[LAK] Mo2WS4TeSe, sheet, biaxial strain ε_∥ = -3%: calculated band gap E_g = 1.53 eV
[PET-OMAD-S (machine-learned potential)] trigonal IrPbPAs (P3m1) (remark: doubtful: it relaxed to a cell whose proportions differ from the given one's by over 8%; without LO-TO splitting): maximum zone-center phonon frequency (no LO-TO splitting) = 386 cm⁻¹
[GFN1-xTB (tight binding)] cubic palladium (Pd) (Im-3m): structural energy difference ΔE relative to the hcp phase = 8.81 meV/atom
[PBE+D3(BJ)] trigonal ZrSSe (P3m1): formation energy per atom = -1.52 eV per atom
[LDA (VWN)] monoclinic WSnTe4 (P2/m): density of states N(E) averaged over approximately E_F ± 0.2 eV = 0.523 states/eV per atom
[DFT-PBEsol] monoclinic ZnMnS2 (Cm), (010) plane strained biaxially by +0.75%: a = 6.536 Å, cell parameter along the b axis = 3.787 Å, lattice constant c = 6.720 Å, mass per unit volume = 3.890 g/cm3, average nearest-neighbor distance = 2.314 Å, minimum first-shell distance around Mn = 2.304 Å
[DFT (r2SCAN)] monoclinic LiYO2 (P21/c), -1.2% uniaxial strain along [010]: calculated band gap E_g = 4.87 eV
[PET-OMat-S (machine-learned potential)] TlI-type silver chloride: average volume per atom = 21.4 Å³ per atom; vs measured: AgCl (Fm-3m): volume = 21.33 Å³/atom (diffraction)
[DFT-PBEsol] SnSi5C6 (C2): average volume per atom = 11.1 Å³ per atom
[PW91] aluminum antimonide (AlSb), (001) plane strained biaxially by +3%: direction-averaged hole mass m_h (harmonic mean) = 0.145 mₑ; vs measured: unstrained AlSb (zincblende, F-43m): hole mass = 0.4 m_e (300 K)
[DFT (LDA)] simple cubic bismuth: average volume per atom = 32.5 Å³ per atom; vs measured: Bi (R-3m): volume = 35.38 Å³/atom (diffraction)
[DFT (r2SCAN)] Ga2Al3PSb4 (R3m), +1% biaxial strain in the (0001) plane: a = 4.301 Å, lattice constant c = 51.96 Å, mass per unit volume = 4.419 g/cm3, average nearest-neighbor distance = 2.584 Å, minimum first-shell distance around Ga = 2.641 Å, maximum first-shell bond length around gallium = 2.653 Å